When ScGaO3 in C2/m is calculated with DFT-PBEsol (remark: doubtful), the hole effective mass mh* harmonically averaged over directions is 1.348 m_e.

We ran RPBE on WC-type NbN in P-6m2 (-3% biaxial strain in the (0001) plane) and found that its mean atomic volume is 10.6 Å^3/atom. Measurements on unstrained NbN (P-6m2) find a volume of 10.44 Å³/atom (diffraction).

We ran PET-OMat-S (machine-learned potential) on GeSi4C5 in R3m, No. 160 and found that its formation energy from the elements is -0.13 eV per atom.

We ran PET-MAD-S 1.6 (machine-learned potential) on WVSi4 in C2/m, No. 12 (remark: without LO-TO splitting) and found that its maximum zone-center phonon frequency (no LO-TO splitting) is 452 cm-1.

When TaZrC2 in P4/mmm, No. 123 is calculated with DFT-PBEsol, the formation energy from the elements is -0.81 eV per atom.

We ran DFT (r2SCAN) on NaWO3 in Pm-3m (remark: doubtful) and found that its mean density of states in a window of roughly ±0.2 eV centred on EF is 0.195 states/eV per atom.

We ran DFT (r2SCAN) on MgS2 in R-3m, No. 166 (relaxed from R-3m) (remark: without LO-TO splitting) and found that its maximum zone-center phonon frequency (no LO-TO splitting) is 522 cm-1.

We ran rSCAN on HfTaN2 in P-6m2 (at 2 GPa) and found that its mean density of states in a window of roughly ±0.2 eV centred on EF is 0.313 states/eV per atom and its mean magnitude of the group velocity on the Fermi surface is 5.017 10⁵ m/s.

When V2ZrN3 in I4/mmm, No. 139 is calculated with DFT (r2SCAN), the unit cell dimension a is 3.046 angstrom, the unit-cell edge length c is 12.98 angstrom, the theoretical density is 6.482 g/cm³ and the mean nearest-neighbour distance is 2.021 angstrom.

When Mn2IrPd in C2/m is calculated with DFT-PBEsol, the mean atomic volume is 13.4 Å^3/atom.

We ran DFT-PBE on BiSbS3 in Cc, No. 9 and found that its hole effective mass mh* harmonically averaged over directions is 1.328 m_e.

We ran PET-OMAD-S (machine-learned potential) on defect chalcopyrite ZnGa2S4 in I-4 (-1% uniaxial strain along [100]) and found that its strain energy is 0.302 meV per atom and its σ (uniaxial, tension positive) is -0.475 GPa.